First-principles data

Q: What does r2SCAN give for rhombohedral ZnPr₃PO₄ in #166?
A: The volume is 16.9 Å³ per atom.

Q: What does PBEsol give for GaAs: GaAs with 3 As removed, in charge state −1, structure dc7060?
A: The energy from the start is 0.41 eV.

Task: estimate the r2SCAN+rVV10 result for ordoñezite (zinc antimonate).
Answer: formation energy -1.67 eV per atom

Q: What does band alignment in G0W0 (on r2SCAN's bands) give for the (001) monoclinic Au₃LaO₆ surface in #12?
A: The ionisation energy by G0W0 is 6.63 eV and the electron affinity by G0W0 at the most stable face is 4.19 eV.

Q: What does RPBE give for the (0001) hexagonal GaZnNd surface in #186?
A: The adsorption energy of whole N2 in RPBE is -1.73 eV.

Task: estimate the PBEsol result for HfO2: the (−111) surface of monoclinic HfO2 with 4 H added and 1 O removed, structure 68fd56.
Answer: energy from the start -1.95 eV

When K2PtF6 (P-3m1) is measured, the volume is 14.81 Å³/atom (diffraction).
Q: What does r2SCAN+rVV10 give for trigonal potassium hexafluoroplatinate(IV) in #164?
A: The volume is 14.2 Å³ per atom.

Q: What does r2SCAN+D4 give for Ti(SO4)2 in P-3?
A: The density is 2.94 g/cm³ and the energy above competing phases is -53 meV/atom.